Computed values

Within r2SCAN meta-GGA, intermetallic PtTi4Al5 (space group P4/m) (-1.2% uniaxial deformation along [001]) is found to have a unit-cell edge length a of 7.243 angstrom, a unit-cell edge length c of 2.996 angstrom, a density of 5.509 g/cm^3, an avg. NN distance rNN of 2.679 angstrom, a minimum first-shell distance around Pt of 2.582 angstrom and a maximum first-shell Pt–neighbour separation r_max of 2.582 angstrom.
CF5NS2 (space group P-1) was studied in HSE06+D3 (remark: doubtful), where its hole effective mass (harmonic mean over directions) equals 6.397 m_e.
intermetallic MnFe2CoNi (space group Fmm2) was studied in HSE06 hybrid DFT, where its theoretical energy band gap equals 0.00 eV.
Within r2SCAN meta-GGA, intermetallic Ti2WMoCo8 (space group P3m1) (remark: doubtful) is found to have an average DOS within approximately ±0.4 eV of the Fermi level of 1.091 states/eV per atom, a degree of spin polarisation around EF of -35.25 %, a Voigt–Reuss–Hill shear modulus of 78.64 GPa, a VRH-averaged elastic modulus E of 209.5 GPa, a c11 of 333.1 GPa and a c12 of 156.2 GPa.
Within vdW-DF-cx, intermetallic IrNi2Cu2Al5 (space group P4mm) is found to have an average DOS within approximately ±0.2 eV of the Fermi level of 0.277 states/eV per atom.
intermetallic CuCoAl2 (space group P4/mmm) was studied in HLE17, where its theoretical energy band gap equals 0.00 eV.
silicon ditelluride (space group I4/mcm) (at 1.5 GPa) was studied in BEEF-vdW, where its volume per atom equals 26.2 Å^3/atom.
Within PET-OMat-S (machine-learned potential), Eu2O2Se (space group P-3m1) (+3% uniaxial deformation along [11-20]) is found to have a volume per atom of 19.5 Å^3/atom.
Within r2SCAN meta-GGA, MnRhPd6 (space group P4/mmm) (remark: doubtful) is found to have a bulk modulus of 179 GPa.
Within HSE06 hybrid DFT, GdO2 (gadolinium oxide) (space group C2/m) is found to have a volume per atom of 13.5 Å^3/atom.
Within WC, Sc2Cu2GeSiSb2 (space group P-4m2) is found to have an average DOS within approximately ±0.2 eV of the Fermi level of 0.454 states/eV per atom.
Within r2SCAN meta-GGA, Ag2Te2S (space group C2/m) (-3% uniaxial deformation along [010]) is found to have a maximum first-shell S–neighbour separation r_max of 2.673 angstrom and an average transverse strain of 1.164 %.
intermetallic MnFe2Cd (space group P4/mmm) was studied in HISS, where its volume per atom equals 16.3 Å^3/atom.
Within vdW-DF, intermetallic Ti4IrCo (space group P4/mmm) (under +1.2% shear between [100] and [001]) is found to have a theoretical energy band gap of 0.00 eV.
Within BEEF-vdW, lanthanum fluoride (space group P6_3/mmc) is found to have a volume per atom of 14.3 Å^3/atom. In experiments on it, the volume is 13.70 Å³/atom (diffraction).
Within DFT (PBEsol), Li2InNiF8 (lithium indium nickel fluoride) (space group Cmmm) is found to have a highest spin moment of any atom of 0.793 μB.
CrAu4 (space group C2/m) was studied in MS0 (remark: doubtful: it includes the strain energy of another functional's geometry), where its formation energy from the elements equals -0.09 eV/atom.
C20H14N2S6 (space group P2_1/c) (at 1.5 GPa) was studied in r2SCAN+D3(BJ), where its theoretical direct gap Eg,dir equals 0.813 eV.
Within DFT (PBEsol), ordered InP0.6As0.4 (space group C2) (remark: without LO-TO splitting) is found to have a highest-frequency Γ mode without LO–TO splitting of 326 1/cm.
Within DFT (PBEsol), Mo4C3 (molybdenum carbide) (space group R-3m) is found to have a volume per atom of 11.2 Å^3/atom.
Pt2PdSe6 (platinum palladium selenide) (space group P-31c) was studied in r2SCAN+D3(BJ), where its formation energy from the elements equals -0.40 eV/atom.
Within SCAN+rVV10, intermetallic CaLaAuCu (space group F-43m) is found to have an average DOS within approximately ±0.2 eV of the Fermi level of 0.647 states/eV per atom and an average electron speed at the Fermi level of 5.105 10⁵ m/s.
C6H5ClN2O2 (space group Pc) (at 2 GPa) was studied in DFT-LDA, where its theoretical energy band gap equals 1.11 eV.
intermetallic NbOs3 (space group Pm-3m) was studied in PET-OMat-S (machine-learned potential), where its longitudinal sound velocity vl (polycrystalline) equals 5.280 km s⁻¹, its transverse sound velocity vt of the polycrystalline aggregate equals 2.917 km s⁻¹ and its elastic Debye temperature θD equals 390.1 K.